Simulation summary

orthorhombic LiNi2Sb3Sc3 (space group #44); r2SCAN; mean atomic volume: 19 Å³ per atom
rhombohedral AlLiMn2O6 (space group #146); r²SCAN+U; mean atomic volume: 9 Å³ per atom
triclinic BIrP4Si3 (space group #1); PBE; mean atomic volume: 16 Å³ per atom
rhombohedral Ni3Pt2Th (space group #160); r2SCAN; mean atomic volume: 16 Å³ per atom
monoclinic AsFeSe (space group #10); r2SCAN; mean atomic volume: 16 Å³ per atom
stannite-type Cu2MgSe4Sn; r2SCAN; mean atomic volume: 24 Å³ per atom
Cu3Au-type Pt3Ti; r2SCAN; mean atomic volume: 15 Å³ per atom; vs experimental value: volume 14.80 Å³/atom (diffraction)
chalcopyrite InLiSe2 (space group #122); r²SCANh; mean atomic volume: 26 Å³ per atom
rhombohedral O3PtZn (space group #148); vdW-DF-cx; mean atomic volume: 11 Å³ per atom
rhombohedral B4Hf3O12 (space group #148); PBE; mean atomic volume: 13 Å³ per atom
orthorhombic Au4S3Tl2 (space group #59); r2SCAN; mean atomic volume: 25 Å³ per atom; vs experimental value: volume 23.30 Å³/atom (diffraction)
K3InAs2 (space group Ibam); r²SCAN+rVV10; mean atomic volume: 33 Å³ per atom